Simulation summary

| crystal | symmetry | system | theory | remark | result | experiment |
|---|---|---|---|---|---|---|
| L12 Fe3Ga | - | in the ferromagnetic phase | DFT-LDA | - | N(E) within ~0.4 eV of EF 0.757 states/eV per atom; near-EF spin polarization -15.63 %; largest atomic spin magnetic moment 2.222 μ_B | Fe3Ga (Fm-3m): ordered moment = 2.5 μB (for Fe) |
| Cs2AgYCl6 | Fm-3m | - | DFT-LDA | - | directionally averaged hole effective mass (harmonic mean) 0.822 m_e | - |
| VNbN | P3m1 | - | DFT (PBEsol) | - | volume 11.9 Å³/atom | - |
| WMoSe4 | - | 2D sheet, uniaxially strained by +2.4% along a shortest lattice vector | HSE06@PBE | - | electron affinity χ 3.36 eV | - |
| Bi2Te2S | - | 2D sheet, uniaxially strained by +3.6% along a shortest lattice vector | DFT (PBE) | - | directionally averaged hole effective mass (harmonic mean) 0.253 m_e; total energy per atom referenced to zero strain 6.890 meV atom⁻¹; 2D uniaxial stress σ (positive in tension) 1.992 N/m | - |
| Ge2Ga2Te5 | P-3m1 | (0001) plane strained biaxially by -1.2% | DFT-LDA | - | mean biaxial stress (tension positive) -1.141 GPa | - |
| TaWC2 | C2/m | (001) plane strained biaxially by -2.25% | WC | - | N(E) within ~0.2 eV of EF 0.357 states/eV per atom | - |
| CuBS2 | I-42d | (001) plane strained biaxially by +1.2% | DFT (PBEsol) | - | lattice parameter a 5.005 Å; unit-cell parameter c 8.893 Å; mass density 4.128 g cm⁻³; mean nearest-neighbour (NN) spacing 2.022 Å; smallest first-neighbour distance of sulfur 1.943 Å; maximum first-shell bond length around sulfur 1.943 Å | unstrained CuBS2 (I-42d): a = 5.044, c = 8.947 Å (powder X-ray diffraction) |
| MoSeTe | P63mc | at 8 GPa | rev-vdW-DF2 | - | lattice parameter a 3.324 Å; unit-cell parameter c 12.68 Å; mass density 8.281 g cm⁻³; mean nearest-neighbour (NN) spacing 2.576 Å; smallest first-neighbour distance of molybdenum 2.518 Å; maximum first-shell bond length around molybdenum 2.692 Å | - |
| Mg3ZnO4 | Pm-3m | -4.5% uniaxial strain along [111] | rigid-ion Morse (force field) | - | total energy per atom referenced to zero strain 15.87 meV atom⁻¹; uniaxial normal stress (compression negative) -11.61 GPa | - |
| L11 PtPd | R-3m | - | PET-MAD-S 1.6 (machine-learned potential) | - | volume 15.1 Å³/atom | - |
| ferroelectric orthorhombic hafnium(IV) oxide | - | - | DFT-LDA | doubtful: it includes the strain energy of another functional's geometry | energy relative to the fluorite phase -38.39 meV atom⁻¹ | - |
| K4CrPtF12 | R-3m | (0001) plane strained biaxially by +1.5% | HSEsol | - | net magnetic moment μ 0.11 μB per atom | - |
| Cu2ZnHfO4 | P-3m1 | - | MACE-MPA-0 (machine-learned potential) | - | volume 13.1 Å³/atom | - |
| CoCrGe2 | P2_1 | uniaxial [001] strain of -3% | DFT (PBE) | - | net magnetic moment μ 0.23 μB per atom | - |
| post-perovskite sodium magnesium trifluoride | - | - | DFT-LDA | - | ΔEf -3.66 eV atom⁻¹ | NaMgF3 (Pnma): formation enthalpy = -1716 kJ/mol (298 K) |
| Li2AlPTe | P4/mmm | - | PW91 | - | N(E) within ~0.2 eV of EF 0.185 states/eV per atom | - |
| HfSSe | - | 2D sheet | DFT (PBEsol) | - | ionization potential (IP) 5.67 eV | - |
| SnCO4 | I-4 | +2.4% biaxial strain in the (001) plane | GW (G0W0 from PBE) | - | theoretical minimum direct band gap 5.125 eV | - |
| CdCl2 | R-3m | -1.5% biaxial strain in the (0001) plane | PET-OMat-S+D3(BJ) (machine-learned potential) | - | volume 24.8 Å³/atom | unstrained CdCl2 (R-3m): volume = 24.94 Å³/atom (diffraction) |
| Mo6PbS8 Chevrel phase | - | (0001) plane strained biaxially by +1.5% | GFN1-xTB (tight binding) | - | volume 20.3 Å³/atom | unstrained Mo6PbS8 (R-3): volume = 18.63 Å³/atom (diffraction) |
| SnH | P42/mmc | - | r2SCAN meta-GGA | doubtful: it relaxed to a cell whose proportions differ from the given one's by over 8% | volume 16.7 Å³/atom | - |
| TiTa2NbRu4 | Cmmm | at 8 gigapascals | DFT (PBE) | - | lattice parameter a 6.540 Å; unit cell dimension b 8.615 Å; unit-cell parameter c 4.305 Å; mass density 12.42 g cm⁻³; mean nearest-neighbour (NN) spacing 2.673 Å; smallest first-neighbour distance of ruthenium 2.619 Å | - |
| dicesium telluride (Cs2Te) | Fm-3m | - | DFT (PBE) | - | K0 10 GPa | - |